Calculated properties

hybrid DFT (HSE06) run on Co5 Ru1 (#65) (remark: doubtful: it relaxed to a cell whose proportions differ from the given one's by over 8%) finished: volume per atom = 12.3 A^3/atom
PBEsol+SOC run on USbSe (P4/nmm) finished: DOS within ~0.2 eV of EF = 1.498 states/eV per atom, largest atomic spin magnetic moment = 1.931 μ_B, maximum on-site orbital magnetic moment (absolute value) = 2.575 μ_B [experiment: ordered moment = 1.5 μB (ZrSiS type, for U)]
PET-OMat-S (machine-learned potential) run on Ag1 Co2 Cu3 (#123), same cell size and shape as Pt2AgCu3 finished: elastic constant C11 = 91.45 GPa, elastic constant C12 = 43.58 GPa, elastic constant C13 = 77.87 GPa, elastic constant C33 = 71.00 GPa, elastic constant C44 = 46.78 GPa
r²SCAN+D3(BJ) run on C16H28CuN2O2 (#15) finished: volume per atom = 8.6 A^3/atom [experiment: volume = 9.14 Å³/atom (173 K, diffraction)]
DFT (PBEsol) run on Co4 Cu1 Pd1 (#8) finished: computed band gap = 0.00 eV
r²SCAN+D3(BJ) run on C6H4N2O (P21/c), at 0.5 GPa finished: volume per atom = 9.8 A^3/atom [experiment: C6H4N2O (P21/c) at ambient pressure: volume = 10.66 Å³/atom (295 K, diffraction)]
r²SCAN+rVV10 run on SnZnSeTe (R3m) finished: heat of formation = -0.37 eV/atom
DFT (PBEsol) run on Cr3 Ti2 W1 (#123) finished: vt (polycrystal) = 2.789 km/s, Debye temperature from elastic constants = 392.0 K
hybrid DFT (HSE06) run on Al1 Zn4 Zr5 (#123) (remark: doubtful: it relaxed to a cell whose proportions differ from the given one's by over 8%) finished: volume per atom = 18.6 A^3/atom
ωB97X run on Br1 Cl2 Cu4 I1 (#82) finished: computed minimum direct band gap = 6.987 eV
r²SCAN+D3(BJ) run on Hf1 S3 Se1 Ti1 (#6), +1% biaxial strain parallel to (100) finished: volume per atom = 21.7 A^3/atom
DFT (r2SCAN) run on Cr2 N5 Nb2 Ta1 (#44), pressurized to 5 GPa finished: length of lattice vector a = 3.028 angstrom, b-axis length = 4.258 angstrom, cell length c = 15.38 angstrom, density = 9.058 g/cm^3, average nearest-neighbor distance = 2.116 angstrom, shortest Cr nearest-neighbour distance = 2.090 angstrom
DFT (PBEsol) run on Co1 Fe1 (#164) finished: net spin moment = 2.16 μB per atom [experiment: Co1 Fe1 (CuZn type, Pm-3m): saturation moment per atom = 2.35 μB (0 K, ordered state)]
HSE06+D3(BJ) run on Hf2 S2 Se4 V1 (#164), [0001] axis strained uniaxially by -0.8% finished: largest atomic spin magnetic moment = 1.316 μ_B, energy relative to the unstrained structure = 0.267 meV atom⁻¹, uniaxial stress σ (positive in tension) = -0.485 GPa
DFT (PBEsol) run on Ge2 In2 La2 O1 (#139) finished: bulk elastic modulus = 68 GPa
MACE-MPA-0+D3(BJ) (machine-learned potential) run on Li9 N1 Te3 (#221) finished: heat of formation = -0.87 eV/atom